Calculated properties

When AlLiS₂ (space group #122) is calculated with r²SCANh, the cell volume per atom is 20.1 Å3/atom.

When Li4Cu2S3 (space group P2/c) (no spin) is calculated with DFT-r2SCAN, the cell volume per atom is 17.0 Å3/atom.

We ran HSEsol on TaRbCl₆ (space group #15) and found that its cell volume per atom is 28.0 Å3/atom.

When Ba5PdZn4 (space group P-1) is calculated with DFT-r2SCAN, the cell volume per atom is 34.4 Å3/atom.

When Mg5SiAs2 (space group I-4m2) is calculated with r²SCAN+rVV10, the cell volume per atom is 22.7 Å3/atom.

We ran r²SCAN+U on NiO (space group P63/mmc) and found that its cell volume per atom is 9.2 Å3/atom. In experiments on NiO (Fm-3m), the volume is 9.12 Å³/atom (diffraction).

When Al₄HfSc (space group #216) is calculated with DFT-r2SCAN, the cell volume per atom is 17.5 Å3/atom.

When SnSe (space group #156) is calculated with vdW-DF-cx, the cell volume per atom is 28.4 Å3/atom. In the lab, SnSe (Fm-3m) shows a volume of 27.27 Å³/atom (diffraction).

We ran r²SCAN+D4 on H₂SiO (space group #148) and found that its cell volume per atom is 14.3 Å3/atom.

We ran r²SCAN+rVV10 on TlInGeTe4 (space group I-4) and found that its cell volume per atom is 35.1 Å3/atom.

We ran r²SCAN+rVV10 on Fe₂Na₂Cl₉ (space group #2) and found that its cell volume per atom is 26.6 Å3/atom.

When HfCdO₃ (space group #155) is calculated with DFT-PBE, the cell volume per atom is 13.6 Å3/atom.